First-principles data

[DFT (PBEsol)] MoP (P-6m2) (remark: without LO-TO splitting): maximum zone-center phonon frequency (no LO-TO splitting) = 411 cm-1; vs observed: highest zone-centre phonon 409 cm⁻¹ (single crystal, Raman at room temperature)
[DFT-LDA] rock-salt CaO (Fm-3m): hole effective mass (harmonic mean over directions) = 0.797 m_e, shear modulus (VRH average) = 88.51 GPa, Young's modulus E in the Hill approximation = 216.4 GPa, c11 = 264.1 GPa, c12 = 62.89 GPa; vs observed: shear modulus 80.59 GPa (B1), Young's modulus 181 GPa (polycrystal, 273 K), C11 223 GPa (NaCl type, single crystal, 298 K), C12 59 GPa (NaCl type, single crystal, 298 K)
[DFT (PBE)] VAs (P63/mmc): V/N = 15.3 A^3/atom
[r2SCAN meta-GGA] fluorite-type AuGa2: room-temperature resistivity = 10.3 μΩ cm; vs observed: resistivity 12.9 μΩ cm (293 K, quoted from Jan and Pearson)